First-principles data

With PBEsol+D3(BJ), we obtain for the silver zinc indium sulfide AgZn3InS5 [P1] (at 2 GPa) a calculated band gap of 1.22 eV.

Calculations on MgTaZn2 intermetallic [Fm-3m] with DFT-HSE06 yield a calculated band gap of 0.00 eV.

Calculations on CdB2PbO6 [R-3] with DFT-r2SCAN yield a calculated band gap of 1.78 eV.

With HSE06+D3(BJ), we obtain for selenium tetrafluoride [P2_1] (remark: doubtful: this method may have relaxed the cell to another structure than the given one) a calculated band gap of 6.47 eV.

Calculations on PtAu2Zn3 [P4/mmm] with DFT-HSE06 yield a calculated band gap of 0.00 eV.

With DFT-r2SCAN, we obtain for beta-tellurium trioxide (-2% isotropic strain within the (0001) plane) a calculated band gap of 1.99 eV. In experiments on unstrained TeO3 (VF3-type rhombohedral (phase I, beta-TeO3), R-3c), the band gap is 3.25 eV (powder).

Calculations on MgCd3Se2Te2 [Amm2] with RS-DDH yield a calculated band gap of 1.80 eV.

With TASK, we obtain for Ca3Se2Te [P-3m1] (at 1 GPa) a calculated band gap of 2.69 eV.

Calculations on NaSbSe2 [R-3m] (+0.75% isotropic strain within the (11-20) plane) with MS0 yield a calculated band gap of 0.86 eV. Measurements on unstrained NaSbSe2 (Fm-3m) find a band gap of 1.3 eV (298 K, approximate).

Calculations on Ru5GeSi4 [P4/mmm] with DFT-PBEsol yield a calculated band gap of 0.00 eV.

Calculations on Nb5Ta intermetallic [C2/m] with DFT-HSE06 yield a calculated band gap of 0.00 eV.

Calculations on the gallium aluminum phosphide GaAl2P3 [P3m1] with DFT-PBEsol yield a calculated band gap of 1.43 eV.

Calculations on HCFC-31 [P2_1] with DD-PBE0 yield a calculated band gap of 10.87 eV.

Calculations on the cadmium mercury sulfide CdHgS2 [P3m1] with DFT-HSE06 yield a calculated band gap of 1.08 eV.

Calculations on TaNbCo3Cu intermetallic [R3m] with DFT-HSE06 yield a calculated band gap of 0.00 eV.

With DFT-HSE06, we obtain for YScCTe [P6_3mc] (fixed YScCSe cell) a calculated band gap of 0.00 eV.

Calculations on WRhCu2 intermetallic [P4/mmm] with DFT-HSE06 yield a calculated band gap of 0.00 eV.

With revM06, we obtain for Al2PSb [R3m] (at 4 GPa) a calculated band gap of 2.21 eV.

Calculations on delafossite PdCoO2 [R-3m] (+0.5% uniaxial strain along [0001]) with PBEsol+DMFT yield a calculated band gap of 0.00 eV. When unstrained PdCoO2 (R-3m) is measured, the band gap is 0 eV (a metal, no gap).

Calculations on RuRh intermetallic [Pmmn] (fixed RuPt cell) with SOGGA yield a calculated band gap of 0.00 eV.

Calculations on cuprite (copper(I) oxide) (+1.5% isotropic strain within the (111) plane) with RS-DDH yield a calculated band gap of 1.55 eV. Experimentally, unstrained Cu2O (Pn-3m) has a band gap of 2.12 eV (300 K).

Calculations on Ag3TaSSe3 [R3m] with BLYP yield a calculated band gap of 1.48 eV.

With DFT-HSE06, we obtain for Ba3Al2Zn intermetallic [P4/mmm] a calculated band gap of 0.00 eV.

Calculations on CuGa3As2Te2 [P-4m2] (-0.5% isotropic strain within the (110) plane) with HISS yield a calculated band gap of 1.32 eV.